ordered WSi₀.₅Ge₁.₅ in Amm2 was studied in PBE+SOC (remark: doubtful: it includes the strain energy of another functional's geometry), where its heat of formation equals 0.0 eV per atom. Within B3PW91, ordered Ga₀.₅Al₀.₅As in Pmc2₁ is found to have a calculated Eg^dir of 2.171 eV. Within PBE, Li2 O6 Sb1 Ta1 in P4/m is found to have a lattice parameter a of 5.410 Å, a lattice parameter c of 3.942 Å, a mass per unit volume of 5.939 g/cm^3 and a mean nearest-neighbor separation of 2.063 Å. Within PBE, the tungsten arsenide W₂As₃ in C2/m (ε = +1.6% along [100], all other strain components zero) is found to have a DOS near EF (about ±0.2 eV) of 0.389 states/eV per atom, a ΔE vs. the undeformed cell of 2.656 meV atom⁻¹ and an axial stress under uniaxial loading (tensile positive) of 2.953 GPa. Within MACE-MPA-0 (machine-learned potential), rock-salt erbium monosulfide (-1.2% axial strain in the [001] direction) (remark: not the ground state) is found to have a ΔE vs. the undeformed cell of 2.104 meV atom⁻¹ and an axial stress under uniaxial loading (tensile positive) of -2.821 GPa. Within PET-OMAD-S (machine-learned potential), the tantalum vanadium molybdenum phosphide TaVMoP₃ in P6̄ is found to have a G_VRH of 121.4 GPa, a polycrystalline Young's modulus (Hill) of 302.3 GPa, a c11 of 282.1 GPa, a c12 of 112.3 GPa, a c13 of 155.4 GPa and a c33 of 417.7 GPa. GeSc2TeS3 in Imm2 was studied in LDA, where its maximum distance from Te to its first-shell neighbors equals 2.918 Å. Within PBE+D3(BJ), InGaSe2 in P-6m2 (remark: without LO-TO splitting) is found to have an ω_max(Γ) of 290 cm-1. hcp copper in P6₃/mmc (-1.6% (0001) biaxial strain) was studied in PBEsol, where its cell volume per atom equals 11 Å^3/atom. In experiments on unstrained Cu (Fm-3m), the volume is 11.81 Å³/atom (diffraction). Within LAK, bismuth phosphate (BiPO₄) in Cmcm is found to have a harmonic mean of the directional hole effective masses of 0.752 m_e. Within PBEsol, MgSiO3 in Cm is found to have a heat of formation of -2.6 eV per atom. Experiment gives MgSiO3 (enstatite, Pbca) a formation enthalpy of -1545.1 kJ/mol, or -3.2028 eV/atom (298 K). Cd1 S6 Sr2 Te1 in I4/m was studied in PET-OMat-S (machine-learned potential), where its lowest zone-centre optic mode frequency (negative when imaginary) equals -150.4 cm-1.